Computed values

Formula, Space group, Case, Functional, V/N [A^3/atom], experiment
Se2Zr, P4_2/nmc, -, r2SCAN+D3(BJ), 23.7, -
PtSe10Sn4, P-3m1, +1% uniaxial deformation along [11-20], rev-vdW-DF2, 25.0, -
Ge5Si2C3, R3m, -, GFN1-xTB (tight binding), 16.4, -
NaLiC2, C2/c, -, MACE-MPA-0 (machine-learned potential), 14.6, -
AlAsCr2, P2_1, (100) in-plane biaxial strain of -1.5%, GGA-PBEsol, 12.8, -
Sr4As3, I-43d, -, PET-OMat-S (machine-learned potential), 30.8, Sr4As3 (Pbam): volume 30.46 Å³/atom (diffraction)
ordered Cd0.25Hg0.25Zn0.5Te, Cm, -, GGA-PBE, 32.9, -
ordered W0.5Mo0.5S2, Pm, -, PBE+D3(BJ), 17.6, -